DFT results

| compound | space group | system | experimental value | functional | remark | result |
|---|---|---|---|---|---|---|
| CuSc8Al7F48 | P-1 | - | - | r2SCAN meta-GGA | - | K0 25 GPa |
| ZrTiIr (001) surface | Imma | - | - | r2SCAN meta-GGA | - | surface formation energy 2.5 J m-2 |
| CaNi5 | P6/mmm | - | - | r2SCAN meta-GGA | - | formation energy -0.1 eV per atom |
| Ag3SbS4 | I-42m | - | - | HSE06 hybrid DFT | - | calculated band gap 1.2 eV |
| LiGdCu2As2 (0001) surface | P-3m1 | slab: large | - | RPBE | - | Cl adsorption energy (RPBE) -1.45 eV |
| Bi3Sb (10-14) surface | R3m | - | - | rev-vdW-DF2 | - | surface formation energy 0.4 J m-2 |
| ordered Ba0.5Sr0.5O | R-3m | - | - | HSE06 hybrid DFT | - | calculated minimum direct energy gap 4.01 eV; calculated band gap with SOC 3.95 eV; crystal density 5.59 g/cc; formation energy ΔEcp relative to the most competing phases 23 meV atom⁻¹ |
| La5GeTe4 | I4/m | - | - | r2SCAN+rVV10 | - | shear elastic modulus 31 GPa; Young modulus 79 GPa |
| InGa3N4 | P-43m | - | In0.25Ga0.75N (alloy, wurtzite, P63mc): band gap 2.71 eV (film, spectroscopic ellipsometry); InGa3N4 (alloy, P63mc): band gap 2.55 eV (film, 105 nm, 295 K, optical transmission) | HSE06 hybrid DFT | - | calculated minimum direct energy gap 2.16 eV; calculated band gap with SOC 2.15 eV; crystal density 6.40 g/cc; formation energy ΔEcp relative to the most competing phases 74 meV atom⁻¹ |
| AgBSe2 | I-42d | - | - | r2SCANh | - | magnetization M 0.0 μB per atom |
| YCo3Ni2 | P6/mmm | - | - | r2SCAN meta-GGA | - | magnetization M 1.0 μB per atom |
| VSi | Pnma | - | - | r2SCAN meta-GGA | - | calculated band gap 0.0 eV |
| Ag2In2SiSe6 (010) surface | Cc | - | - | r2SCAN+rVV10 | - | surface formation energy 0.6 J m-2 |
| FeTeSe | P213 | - | - | r2SCAN meta-GGA | - | K0 45 GPa |
| 8H-carborundum | - | B dopant on a Si site (BSi) | - | r2SCAN, against HSE06's band edges | - | ionization energy of the deepest defect level, measured from the nearer band edge 0.44 eV; acceptor level above the VBM 0.44 eV |
| Ga2Te5 | I4/m | - | Ga2Te5 (I4/m): smallest direct gap 1.36 eV (film, optical absorption corrected for scattering) | HSE06 hybrid DFT | - | calculated minimum direct energy gap 1.70 eV; calculated band gap with SOC 1.56 eV |
| Ag2HgGeTe2S2 | C2 | In dopant on a Ge site (InGe) | - | the study of a defect (r2SCAN+rVV10, against HSE06's band edges) | - | defect formation energy at mid-gap under the most favorable growth conditions 0.60 eV |
| Sr3Al2P4 (101) surface | C2/c | - | - | r2SCAN+rVV10 | - | surface formation energy 0.7 J m-2 |
| Lu5Pt3 (10-12) surface | P63/mcm | - | - | r2SCAN meta-GGA | - | work function Φ 3.3 eV |
| Cu2HgSnSe2S2 (111) surface | C2 | - | - | r2SCAN+rVV10 | - | surface formation energy 0.5 J m-2 |
| Ti3TaC (010) surface | C2/m | - | - | the study of adsorption in BEEF-vdW (on RPBE's structures) | - | σ_BEEF-vdW(ΔE_ads(Cl)) 0.19 eV |
| AgMnBr4 (001) surface | P21/c | - | - | r2SCAN+rVV10 | - | adsorption energy of CO calculated with this run's functional -0.11 eV; CO bond length after adsorption 1.127 Å |
| Tc2Fe3Al4 (10-13) surface | P-3m1 | - | - | r2SCAN meta-GGA | - | work function Φ 4.6 eV |
| ZrCu2P2 | P-3m1 | - | - | r2SCAN meta-GGA | - | shear elastic modulus 67 GPa; Young modulus 173 GPa |
| Cu16Ga15WSe24S8 | P1 | - | - | r2SCAN meta-GGA | - | V/N 21 Å³ per atom |
| ZnInAsSe | R3m | neutral vacancy on the In sublattice (VIn), In-rich chemical potentials | - | r2SCAN+rVV10 | - | formation energy E_f 3.5 eV |
| Sr9Sn3O2 | P-3m1 | Cl interstitial defect (Cl_i) | - | a hydrogen-like model (on r2SCAN's band mass) | a hydrogen-like estimate | donor depth below Ec 0.00 eV; ionization energy of the deepest defect level, measured from the nearer band edge 0.00 eV |
| MoRu7 | P-6m2 | interstitial H | - | r2SCAN meta-GGA | - | H binding energy (one added atom) -0.08 eV; volume change on inserting one H atom 2.1 Å3; net cell magnetic moment change ΔM for one added H atom 0.00 μ_B |
| La7In3 | Cmmm | - | - | r2SCAN+rVV10 | the magnetic order is undecided | site magnetic moment (max.) 0.05 μ_B; saturation magnetisation μ_0M_s 0.02 T; modulus of the electron spin polarization P(EF) 5 %; energetic preference for ferromagnetism over the lowest-lying alternative ordering 1 meV per magnetic atom |
| Ag2CdSiSe2S2 | Pc | - | - | the study of doping limits (r2SCAN, against HSE06's band edges) | - | EF − EV at the p-type doping limit 0.44 eV; n-type pinning energy below the CBM 0.84 eV |
| Sc4SbS3 | P63/mmc | - | - | r2SCAN+rVV10 | - | magnetization M 0.0 μB per atom |
| spinel cadmium aluminum selenide (110) surface | - | - | - | r2SCAN meta-GGA | may be polar | surface formation energy 0.5 J m-2 |